PW91 gives rhombohedral NbV2MoO6 (space group R3, #146) (remark: doubtful: it includes the strain energy of another functional's geometry) a formation energy per atom of -2.1 eV/atom.
DFT (PBEsol) gives HfTiO4 (space group P-4m2) a formation energy per atom of -3.3 eV/atom. In the lab, HfTiO4 (orthorhombic alpha-PbO2 type, disordered, Pbcn) shows a formation enthalpy of -2034 kJ/mol (powder, 298 K, oxide-melt solution calorimetry with tabulated oxide enthalpies).
PBE+D3(BJ) predicts that Be3HgO4 (space group I-42m) has a formation energy per atom of -1.9 eV/atom.
DFT (PBE) gives monoclinic ordered Ge0.4Si0.6C (space group Cm, #8) a formation energy per atom of 0.0 eV/atom.
WC predicts that rhombohedral MgGa2As2 (space group R-3m, #166) has a formation energy per atom of -0.3 eV/atom.
r2SCAN meta-GGA gives monoclinic PtNi3GeSi3 (space group Pm, #6) (remark: doubtful: it includes the strain energy of another functional's geometry) a formation energy per atom of -0.5 eV/atom.
vdW-DF predicts that orthorhombic CaSrSn2Se6 (space group Imm2, #44) (remark: doubtful: it includes the strain energy of another functional's geometry) has a formation energy per atom of -0.9 eV/atom.
LAK predicts that monoclinic ZrTiNb4Si12 (space group P2, #3) (remark: doubtful: it includes the strain energy of another functional's geometry) has a formation energy per atom of -0.4 eV/atom.
PET-OMat-S (machine-learned potential) gives tetragonal Hf2CN (space group P4/mmm, #123) a formation energy per atom of -1.5 eV/atom.
SevenNet-0 (machine-learned potential) gives hexagonal LiMgPt4 (space group P-6, #174) a formation energy per atom of -0.5 eV/atom.
DFT-LDA predicts that orthorhombic Na6Cl5Br (space group Cmmm, #65) (remark: doubtful: it includes the strain energy of another functional's geometry) has a formation energy per atom of -1.9 eV/atom.
SevenNet-0 (machine-learned potential) predicts that tetragonal CoZrP2 (space group P4/nmm, #129) has a formation energy per atom of -1.0 eV/atom.
r2SCAN meta-GGA gives monoclinic Ti6GaAl5 (space group C2/m, #12) (remark: doubtful: it includes the strain energy of another functional's geometry) a formation energy per atom of -0.5 eV/atom.
r2SCAN meta-GGA gives cubic Ag2AuSn (space group F-43m, #216) a formation energy per atom of 0.0 eV/atom.
DFT (PBEsol) gives tetragonal AlYSc2O6 (space group P4/mmm, #123) a formation energy per atom of -2.5 eV/atom.
revTPSS gives tetragonal PbSrTi2O6 (space group P4/mmm, #123) (remark: doubtful: it includes the strain energy of another functional's geometry) a formation energy per atom of -2.8 eV/atom.
DFT (PBE) gives orthorhombic HfIrSi2 (space group Pmma, #51) a formation energy per atom of -0.5 eV/atom.
PET-OMat-S (machine-learned potential) gives trigonal Mg6SSe4Te (space group P3m1, #156) a formation energy per atom of -1.2 eV/atom.
SevenNet-l3i5 (machine-learned potential) gives monoclinic RuPtNi2Si4 (space group Pm, #6) a formation energy per atom of -0.6 eV/atom.
DFT (PBEsol) predicts that AlSbO4 (space group P3121) has a formation energy per atom of -1.9 eV/atom.
DFT (PBEsol) gives monoclinic TiV3O8 (space group C2/m, #12) a formation energy per atom of -2.6 eV/atom.
rev-vdW-DF2 predicts that tetragonal CsGaO2 (space group P4/mmm, #123) has a formation energy per atom of -1.4 eV/atom.
r2SCAN meta-GGA gives trigonal ordered HgS0.75Se0.25 (space group P3m1, #156) (remark: doubtful) a formation energy per atom of -0.2 eV/atom.
r2SCAN meta-GGA gives monoclinic VW2Si6 (space group C2/m, #12) a formation energy per atom of -0.3 eV/atom.
DFT (PBEsol) predicts that rhombohedral MnZnSe2 (space group R3m, #160) (remark: not the ground state; doubtful: it includes the strain energy of another functional's geometry) has a formation energy per atom of -0.4 eV/atom.
DFT-LDA predicts that BaTiGe (space group P4/nmm) (remark: doubtful: it includes the strain energy of another functional's geometry) has a formation energy per atom of -0.4 eV/atom.
MACE-MPA-0 (machine-learned potential) gives cubic MoPtMn2 (space group F-43m, #216) a formation energy per atom of 0.0 eV/atom.
DFT (PBEsol) gives SnZnGe2N4 (space group Cm) (remark: doubtful) a formation energy per atom of 0.0 eV/atom.
MACE-MPA-0+D3(BJ) (machine-learned potential) gives GaAlSb2 (space group Cm) a formation energy per atom of -0.1 eV/atom.
MACE-MPA-0 (machine-learned potential) predicts that monoclinic SnVSe4 (space group Pc, #7) has a formation energy per atom of -0.3 eV/atom.
DFT (PBEsol) predicts that anatase titanium dioxide (space group I4_1/amd, #141) has a formation energy per atom of -3.2 eV/atom. In the lab, it shows a formation enthalpy of -939.7 kJ/mol, or -3.246 eV/atom (anatase, 298 K).
PBE+D3(BJ) predicts that tetragonal In2NP (space group P-4m2, #115) (remark: doubtful: it includes the strain energy of another functional's geometry) has a formation energy per atom of 0.1 eV/atom.